First-principles data

Within HSE06+D3, Reuss's bound, as under hydrostatic pressure, manganese metasilicate clinopyroxene (remark: D3 may have made this false; near a switch in D3) is found to have a compression modulus of 88 GPa. Measurements on MnSiO3 (P21/c) find a bulk modulus of 102 GPa (clinopyroxene P21/c).
zircon-type gadolinium vanadate was studied in B3LYP, where its compression modulus equals 125 GPa. Experimentally, it has a bulk modulus of 114.6 GPa (powder, ultrasonic measurements).
Within r2SCAN, Reuss's bound at 300 K, cubic diamond (carbon) is found to have a compression modulus of 436 GPa. Measurements on it find a bulk modulus of 443 GPa (diamond, 298 K).
NaVSi2O6 pyroxene was studied in r2SCAN+U, Reuss's bound at 300 K, where its compression modulus equals 121 GPa. In experiments on it, the bulk modulus is 114.7 GPa (single crystal, single-crystal XRD in diamond-anvil cell to 11 GPa).
Within BEEF-vdW, alpha-quartz-type gallium orthoarsenate [P3121] is found to have a compression modulus of 38 GPa.
Within RPBE, A15 trivanadium silicide is found to have a compression modulus of 186 GPa. Experimentally, it has a bulk modulus of 176.37 GPa (298 K, adiabatic).
α-aluminum oxide was studied in r2SCAN+D4, where its compression modulus equals 260 GPa. In the lab, it shows a bulk modulus of 257 GPa (corundum, isothermal).
Within revTPSS, Reuss's bound, as under hydrostatic pressure, tetragonal CsPb2Br5 is found to have a compression modulus of 11 GPa. As measured, it has a bulk modulus of 11.5 GPa (tetragonal layered, high-pressure diffraction).
hcp technetium [P63/mmc] was studied in BEEF-vdW, where its compression modulus equals 288 GPa. Experiment gives it a bulk modulus of 278 GPa (hcp, polycrystal, 298 K).
Within revTPSS, MgAl2O4 spinel [Fd-3m] is found to have a compression modulus of 190 GPa. In the lab, MgAl2O4 (Fd-3m) shows a bulk modulus of 192 GPa (spinel, 298 K).
BaMn2P2 [I4/mmm] was studied in optB86b-vdW, where its compression modulus equals 93 GPa.
monazite lanthanum orthophosphate was studied in revTPSS, where its compression modulus equals 110 GPa. When it is measured, the bulk modulus is 99 GPa (monazite).
hexagonal close-packed osmium was studied in revPBE, where its compression modulus equals 390 GPa. In experiments on Os (P63/mmc), the bulk modulus is 380 GPa (hcp, 298 K, annealed).
Within AM05, fluorite calcium fluoride is found to have a compression modulus of 81 GPa. As measured, CaF2 (Fm-3m) has a bulk modulus of 86.3 GPa (isothermal).
YAB (yttrium aluminum borate) was studied in revPBE+D3, where its compression modulus equals 194 GPa.
infinite-layer LaNiO2 was studied in B3LYP, where its compression modulus equals 145 GPa.
hexagonal close-packed magnesium metal was studied in LAK, where its compression modulus equals 42 GPa. Measurements on Mg (P63/mmc) find a bulk modulus of 35.6 GPa (polycrystal).
B1 rubidium fluoride (structure from r2SCAN relaxation) was studied in RPA, where its compression modulus equals 30 GPa. Experimentally, RbF (Fm-3m) has a bulk modulus of 26.2 GPa (NaCl structure, 298 K, adiabatic).
LaCOB (Ca4LaO(BO3)3) [Cm] was studied in DFT-LDA, where its compression modulus equals 111 GPa.
Within PBE+D3, rock-salt TiC [Fm-3m] is found to have a compression modulus of 266 GPa. Experiment gives TiC (Fm-3m) a bulk modulus of 242 GPa (cubic, polycrystal, 293 K).
Within r2SCANh, Reuss's bound, as under hydrostatic pressure, 1T-titanium diselenide is found to have a compression modulus of 19 GPa.
cerium hexaboride (CeB6) [Pm-3m] was studied in PBE+D3, where its compression modulus equals 176 GPa. Measurements on it find a bulk modulus of 168 GPa (CsCl-type).
dolomite calcium magnesium carbonate [R-3] was studied in rVV10, where its compression modulus equals 97 GPa. Experimentally, CaMg(CO3)2 (R-3) has a bulk modulus of 94.9 GPa (dolomite, single crystal, 298 K, adiabatic).
Ba [Im-3m] was studied in PBEsol, Reuss's bound at 300 K, on the crystal relaxed again in that, where its compression modulus equals 9 GPa. In the lab, it shows a bulk modulus of 9.81 GPa.